Simulation summary

| compound | symmetry | system | theory | remark | result | observed |
|---|---|---|---|---|---|---|
| tetragonal Ag5ZrSc4 | P4/mmm | - | GGA-PBEsol | - | calculated band gap 0.00 eV | - |
| Y2Ir3Rh | R-3m | - | HSE | - | calculated band gap 0.00 eV | - |
| trigonal Sn2V4Nb3 | P-3m1 | neutral antisite Sn on the Nb sublattice (next to 6 Sn and 8 V), 36-atom simulation cell | r²SCAN | doubtful: a missing or small moment may come from starting with too little spin, or none | density of states within about 0.4 eV of the Fermi level 0.910 states/eV per atom | - |
| orthorhombic FeCa3N3 | Cmcm | (010) face, 9.9 Å thick film | GGA-PBEsol | - | work function 2.09 eV | - |
| orthorhombic Ni3Cs2Te4 | Fmmm | - | GGA-PBEsol | - | shear modulus (Hill average) 9.30 GPa; Young's modulus (Hill average) 23.91 GPa; Poisson's ratio (Hill average) 0.286; longitudinal speed of sound in a polycrystal 2.309 km/s; transverse speed of sound in a polycrystal 1.264 km/s | - |
| Mg2Ge2SbAs2P | C2 | - | r²SCAN | - | transverse speed of sound in a polycrystal 2.625 km/s; elastic Debye temperature 296.5 K | - |
| tetragonal SnS | P4/nmm | (001) face, 23.0 Å thick film | MVS | - | electron affinity 3.53 eV | SnS (Pnma): electron affinity = 3.65 eV (single crystal, 300 K, XPS and IPES) |
| orthorhombic SrBaSi | Pnma | Rb substitutional on Ba, 1 in every 8 substituted | HSE | - | calculated widest gap near the Fermi level 0.394 eV; calculated gap between filled and empty levels 0.000 eV | - |
| wurtzite ZnTe | P63mc | - | DSH | - | calculated widest gap near the Fermi level 2.671 eV; calculated gap between filled and empty levels 2.671 eV | ZnTe (P63mc): band gap = 2.3 eV (nanostructure, micro-photoluminescence of single nanowires at room temperature) |
| Nb2WAlC2 | P3m1 | neutral W vacancy (6-fold site), 48-atom cell | vdW-DF-C09 | - | density of states within about 0.4 eV of the Fermi level 0.348 states/eV per atom | - |
| tetragonal Zn3AuIr2 | P4/mmm | Al substitutional on Zn (next to 4 Au, 4 Ir and 6 Zn), 1 in every 12 substituted | GGA-PBEsol | doubtful | density of states within about 0.4 eV of the Fermi level 0.290 states/eV per atom | - |
| trigonal IrNaS2 | P-3m1 | (11-20) face, 3.6 Å thick film | DFT-LDA | doubtful: it includes the strain energy of another functional's geometry | surface energy 1.10 J/m² | - |
| ZrAuZn2 | F-43m | - | HSE | - | density of states within about 0.2 eV of the Fermi level 0.302 states/eV per atom; mean Fermi velocity 7.658 10⁵ m/s | - |
| Ru4Ni3 | - | (100) film, about 8 Å thick ({221} on the underlying cubic axes), with Ir for the outermost Ru | r²SCAN | - | work function 4.85 eV | - |
| 1T-PtSe2 | - | - | DFT-LDA | - | calculated band gap 0.00 eV | PtSe2 (1T, P-3m1): band gap = 0.62 eV (film, bilayer, scanning tunneling spectroscopy) |
| Ta2Nb4CN5 | P-6m2 | O substituting for N (site 1 of 3), 1 in 20 | GGA-PBEsol | - | density of states within about 0.4 eV of the Fermi level 0.256 states/eV per atom | - |
| orthorhombic Ni5V | Cmmm | neutral Ni vacancy (site 2 of 3), in the nickel-rich limit, using a cell of 36 atoms | HSE | doubtful: it includes the strain energy of another functional's geometry | formation energy 1.50 eV | - |
| orthorhombic InS | Pnnm | Si substitutional on In, 1 in every 16 substituted | r²SCAN | - | lattice constant a 4.655 Å; lattice constant b 10.69 Å; lattice constant c 3.930 Å; mean distance from the doped site to its 4 nearest neighbours 2.411 Å; change in volume per atom -1.466 % | - |
| monoclinic FeRuP4 | P2/m | - | DFT-LDA | doubtful: the gap is so narrow that the bands may be inverted | mean electron effective mass 1.26 electron masses | - |
| Lu4Rh7Ge6 | Im-3m | neutral Rh vacancy (6-fold site), 34-atom cell | r²SCAN | - | mean outward shift of the defect site's first shell of neighbours 0.076 Å; largest shift of a host atom 0.076 Å | - |
| rhombohedral Bi3Y8SbTe4 | R-3m | neutral B in an interstitial position, 32-atom host supercell, chemical potentials taken from the elemental phases | SOGGA11 | doubtful: it includes the strain energy of another functional's geometry | formation energy 2.59 eV | - |
| tetragonal Nb2MnTi7Hf2N12 | I4mm | pair in the middle configuration | PBEsol+DMFT | - | largest lasting moment of a d shell in the paramagnet 4.339 μB; largest instantaneous moment of a d shell 4.426 μB | - |
| tetragonal NbTaCu6Se8 | I-4m2 | P substitutional on Se (next to 3 Cu and 1 Ta), 1 in every 16 substituted | HSE | - | calculated widest gap near the Fermi level 1.941 eV; calculated gap between filled and empty levels 0.000 eV | - |
| cubic PdCs2H6 | Fm-3m | - | DD-PBE0 | - | calculated band gap 6.01 eV | - |